LiNbS2 in P-6m2, hexagonal | GGA-PBEsol | density of states within about 0.4 eV of the Fermi energy: 0.327 states/eV per atom
MgZr2N3I in P4/mmm, tetragonal | optB86b-vdW | mean atomic volume: 15 Å³ per atom
BaSrRu2O6 in Imm2, orthorhombic, -1.5% uniaxial strain along [010] | AM05 | density of states within about 0.2 eV of the Fermi energy: 0.787 states/eV per atom | spin polarisation near the Fermi level: 1.74 % | largest on-site spin moment: 0.675 μB
CeCuBi in F-43m, cubic | r²SCAN | mean Fermi speed: 0.976 10⁵ m/s | largest on-site spin moment: 0.812 μB
YInN2 in P4/mmm, tetragonal | PET-OMat-S (machine-learned potential) | K0: 148 GPa
indium(II) sulfide, freestanding sheet, +1.5% uniaxial strain in its plane, at right angles to a shortest lattice vector | PET-OMAD-S (machine-learned potential) | lowest zone-center optical phonon frequency (negative if imaginary): 39.08 cm^-1
InSn4 in Ccce, orthorhombic | PET-MAD-S 1.6 (machine-learned potential) (remark: without LO-TO splitting) | ω_max(Γ): 141 cm^-1
palladium | r²SCAN | density of states within about 0.2 eV of the Fermi energy: 2.060 states/eV per atom | mean Fermi speed: 2.913 10⁵ m/s | Hill shear modulus: 41.31 GPa | Young's modulus (Voigt–Reuss–Hill average): 115.4 GPa | elastic tensor component C11: 215.1 GPa | elastic tensor component C12: 170.9 GPa; vs experimental value: shear modulus = 43 GPa (polycrystal), Young's modulus = 121 GPa (fcc, 293 K, dynamic), C11 = 234 GPa, C12 = 176.04 GPa (single crystal, 300 K)
Ba2FeNbO6 in P4/mmm | r²SCAN (remark: not the ground state; doubtful: it includes the strain energy of another functional's geometry) | E_form: -2.8 eV atom⁻¹
LuScSi2O7 in C2 | MACE-MPA-0 (machine-learned potential) (remark: without LO-TO splitting) | ω_max(Γ): 1064 cm^-1
Sc2InAlN4 in Pmmm, orthorhombic, at 20 GPa | HSE | calculated lowest direct bandgap: 1.910 eV
WC-type niobium(III) nitride, +1% biaxial strain in the (0001) plane, other dimensions held | PET-MAD-S 1.6 (machine-learned potential) | strain energy per atom: 4.233 meV per atom | mean in-plane stress σ∥ (positive = tensile): 6.172 GPa
hexagonal boron nitride, +3% biaxial strain in the (0001) plane | r²SCAN | calculated band gap: 3.9 eV; vs experimental value: unstrained BN (hexagonal, P63/mmc): band gap = 6.4 eV (approximate)
GaBPSb in Pmm2, orthorhombic | rVV10 | density of states within about 0.2 eV of the Fermi energy: 0.387 states/eV per atom | mean Fermi speed: 6.941 10⁵ m/s
ZrSnSe4 in P2/m, monoclinic | r²SCAN+rVV10 | calculated band gap: 0.0 eV
In3BN4 in P3m1 | PBE0@PBE | calculated lowest direct bandgap: 1.671 eV
ScAl2BiO6 in R3 | PBEsol0 | calculated band gap: 4.7 eV
La2Ni17B3 in R-3m | GGA-PBE | mean atomic volume: 12 Å³ per atom
LiCaN in Pnma, orthorhombic, +2% biaxial strain in the (001) plane, other dimensions held | GGA-PBEsol | lowest zone-center optical phonon frequency (negative if imaginary): 136.7 cm^-1 | average electronic part of the relative permittivity: 5.992 | polarization-averaged long-wavelength refractive index: 2.448
CoPd3 in P4/mmm, tetragonal, at 4 GPa | SevenNet-l3i5 (machine-learned potential) | mean atomic volume: 14 Å³ per atom
chalcopyrite silver aluminum ditelluride, +1.6% biaxial strain in the (001) plane | PET-OMat-S (machine-learned potential) | mean atomic volume: 32 Å³ per atom; vs experimental value: unstrained AgAlTe2 (I-42d): volume = 29.31 Å³/atom (diffraction)
Na3LiCl4 in P-43m, cubic | DFT-LDA | E_form: -1.9 eV atom⁻¹
TaCrP8 in C2 | GGA-PBEsol | E_form: -0.4 eV atom⁻¹
Sc2InGa3N6 in P31m, trigonal | GGA-PBEsol (remark: doubtful) | directionally averaged hole effective mass (harmonic mean): 4.292 m_e
CaPbRu2O6 in I-42m, tetragonal | GGA-PBEsol | E_form: -1.4 eV atom⁻¹
Hf5CN4 in R-3m, -2.4% biaxial strain in the (0001) plane | PET-MAD-S 1.6 (machine-learned potential) | strain energy per atom: 17.31 meV per atom | mean in-plane stress σ∥ (positive = tensile): -10.06 GPa
SnPbSSe, freestanding sheet, +1.5% biaxial strain in its plane | PW91 (remark: doubtful) | ionization energy: 4.8 eV
AuGaAl in F-43m, cubic, +4.5% biaxial strain in the (001) plane | WC | calculated band gap: 0.0 eV
BiVO4 in Cmmm, on the lattice of BiNbO4 | SevenNet-l3i5 (machine-learned potential) | lowest zone-center optical phonon frequency (negative if imaginary): -268.3 cm^-1
K in Fm-3m | GGA-PBE | mean atomic volume: 74 Å³ per atom; vs experimental value: K (Im-3m): volume = 71.77 Å³/atom (66 K, diffraction)
GeSiN2O in Cm, -1.5% biaxial strain in the (001) plane | PET-OMat-S (machine-learned potential) | lowest zone-center optical phonon frequency (negative if imaginary): 201.5 cm^-1
Pt6GeSi2 in P-62m, hexagonal | GGA-PBE | a-axis length: 6.673 Å | unit cell dimension c: 3.561 Å | density: 15.71 g cm⁻³ | nearest-neighbor distance averaged over all atoms: 2.447 Å